Simulation summary

Within DFT (PBEsol), β-ThNi2P2 (+0.75% (100) biaxial strain) is found to have an average DOS within approximately ±0.2 eV of the Fermi level of 0.452 states/eV per atom, a total energy per atom referenced to zero strain of 1.307 meV per atom and an average in-plane stress (tensile positive) of 1.908 GPa.
TaNbN (Cm) (+0.8% biaxial strain in the (001) plane) was studied in DFT (PBEsol), where its longest Ta–neighbour distance in the first coordination sphere equals 2.153 Å and its (001) out-of-plane strain equals -0.734 %.
Ba2 Bi1 O6 Ta1 (R-3, rhombohedral) (-2% (0001) biaxial strain) was studied in GW (G0W0@PBE), where its calculated direct gap Eg,dir equals 3.557 eV. When Ba2 Bi1 O6 Ta1 (R-3) is measured, the band gap is 3.2 eV (film, 40 nm, optical absorption).
Within DFT (PBE), C8 Ge1 Si7 (P3m1, trigonal) (+1.5% axial strain in the [0001] direction) is found to have a length of lattice vector a of 3.110 Å, a unit-cell parameter c of 20.70 Å, a density of 3.499 g/cm3, a mean nearest-neighbor separation of 1.908 Å, a shortest bond length from C to its first coordination sphere of 1.902 Å and a longest C–neighbour distance in the first coordination sphere of 2.033 Å.
Within DFT (PBEsol), In1 N4 Sc2 Y1 (I-4m2, tetragonal) (-0.8% axial strain in the [110] direction) is found to have a mean ε_trans of 0.178 %.
Within SevenNet-l3i5 (machine-learned potential), O6 Pb2 Ti1 Zr1 (Amm2, orthorhombic) (+2% strain along the [100] axis, no transverse cell relaxation) is found to have a total energy per atom referenced to zero strain of 3.375 meV per atom and a tension-positive uniaxial stress of 3.659 GPa.
I1 Na1 O3 (P213, cubic) was studied in revPBE (remark: doubtful: it includes the strain energy of another functional's geometry), where its formation enthalpy equals -0.67 eV/atom. In experiments on I1 Na1 O3 (Pnma), the formation enthalpy is -481.8 kJ/mol, or -0.9987 eV/atom (298.15 K, National Bureau of Standards evaluation of thermochemical measurements).
Within DFT (PBE), CaF2-type CoSi2 is found to have a lowest zone-centre optic mode frequency (negative when imaginary) of 329.5 cm⁻¹.